Simulation summary

* TiNb (Fd-3m): DFT (PBEsol) (remark: without LO-TO splitting) highest-frequency Γ mode without LO–TO splitting 231 cm⁻¹
* Al$_{3}$InSe$_{4}$ (Pm$\bar{3}$m, no. 221), +1.6% uniaxial strain along [110]: DFT (PBEsol) (remark: without LO-TO splitting) highest-frequency Γ mode without LO–TO splitting 189 cm⁻¹
* MoCuAl2 (P4/mmm): DFT (PBEsol) (remark: without LO-TO splitting) highest-frequency Γ mode without LO–TO splitting 377 cm⁻¹
* SiGe$_{4}$C (P3m1, no. 156): HISS (remark: without LO-TO splitting) highest-frequency Γ mode without LO–TO splitting 692 cm⁻¹
* Ge$_{2}$Te$_{3}$ (R$\bar{3}$m, no. 166): rVV10 (remark: without LO-TO splitting) highest-frequency Γ mode without LO–TO splitting 164 cm⁻¹
* SrGaB2O6 (R-3): MACE-MPA-0 (machine-learned potential) (remark: without LO-TO splitting) highest-frequency Γ mode without LO–TO splitting 1075 cm⁻¹
* YZrZn4 (F-43m): PET-MAD-S 1.6 (machine-learned potential) (remark: without LO-TO splitting) highest-frequency Γ mode without LO–TO splitting 237 cm⁻¹
* W$_{2}$RhCuAl$_{8}$ (P312, no. 149): MACE-MPA-0 (machine-learned potential) (remark: without LO-TO splitting) highest-frequency Γ mode without LO–TO splitting 328 cm⁻¹
* Y2C electride (R-3m), +1.6% biaxial strain in the (0001) plane: DFT (r2SCAN) (remark: without LO-TO splitting) highest-frequency Γ mode without LO–TO splitting 382 cm⁻¹
* LaRuSi$_{3}$ (I4mm, no. 107): PET-OMat-S (machine-learned potential) (remark: without LO-TO splitting) highest-frequency Γ mode without LO–TO splitting 376 cm⁻¹
* CdSnAsSb (R3m, no. 160): DFT (PBEsol) (remark: without LO-TO splitting) highest-frequency Γ mode without LO–TO splitting 221 cm⁻¹
* InGa$_{3}$P$_{4}$ (P3m1, no. 156), -2.4% biaxial strain in the (10-10) plane: DFT (r2SCAN) (remark: without LO-TO splitting) highest-frequency Γ mode without LO–TO splitting 404 cm⁻¹
* ZnYGaSe2STe (P1), on the lattice of ZnInGaSe2STe: PET-MAD-S 1.6 (machine-learned potential) (remark: without LO-TO splitting) highest-frequency Γ mode without LO–TO splitting 335 cm⁻¹
* PtAs$_{2}$O$_{2}$ (R$\bar{3}$m, no. 166), at 3 GPa: r2SCAN+rVV10 (remark: without LO-TO splitting) highest-frequency Γ mode without LO–TO splitting 603 cm⁻¹
* Mg3MoP4 (Pmn21), +1% uniaxial strain along [100], other dimensions held: hybrid DFT (HSE06) (remark: without LO-TO splitting) highest-frequency Γ mode without LO–TO splitting 433 cm⁻¹
* Ti3NbPd2 (P4/mmm): DFT (PBEsol) (remark: without LO-TO splitting) highest-frequency Γ mode without LO–TO splitting 270 cm⁻¹
* Cd4SSeTe2 (R3m), (0001) in-plane biaxial strain of -1%: DFT (r2SCAN) (remark: without LO-TO splitting) highest-frequency Γ mode without LO–TO splitting 269 cm⁻¹
* Pb$_{4}$Se$_{3}$Te (R$\bar{3}$m, no. 166): PET-MAD-S 1.6 (machine-learned potential) (remark: without LO-TO splitting) highest-frequency Γ mode without LO–TO splitting 149 cm⁻¹
* TiCu$_{2}$Al (Fm$\bar{3}$m, no. 225), -1% biaxial strain in the (110) plane: PET-OMAD-S (machine-learned potential) (remark: without LO-TO splitting) highest-frequency Γ mode without LO–TO splitting 297 cm⁻¹
* YLuInO$_{2}$ (I4mm, no. 107): DFT (PBEsol) (remark: without LO-TO splitting) highest-frequency Γ mode without LO–TO splitting 563 cm⁻¹
* VTiSi$_{2}$C$_{4}$ (P3m1, no. 156), on the lattice of WTiSi2C4: DFT (PBEsol) (remark: without LO-TO splitting) highest-frequency Γ mode without LO–TO splitting 787 cm⁻¹
* Sc$_{3}$ZnGa$_{2}$ (P4/mmm, no. 123): DFT (PBEsol) (remark: without LO-TO splitting) highest-frequency Γ mode without LO–TO splitting 232 cm⁻¹
* Sc$_{2}$RuPd (P4/mmm, no. 123): rev-vdW-DF2 (remark: without LO-TO splitting) highest-frequency Γ mode without LO–TO splitting 322 cm⁻¹
* wurtzite zinc telluride (P6$_{3}$mc, no. 186), +2.4% biaxial strain in the (10-10) plane, other dimensions held: DFT (PBEsol) (remark: without LO-TO splitting) highest-frequency Γ mode without LO–TO splitting 171 cm⁻¹; vs experimental value: unstrained ZnTe (zinc blende, F-43m): highest zone-centre phonon 177 cm⁻¹ (single crystal, 300 K, off-resonance Raman)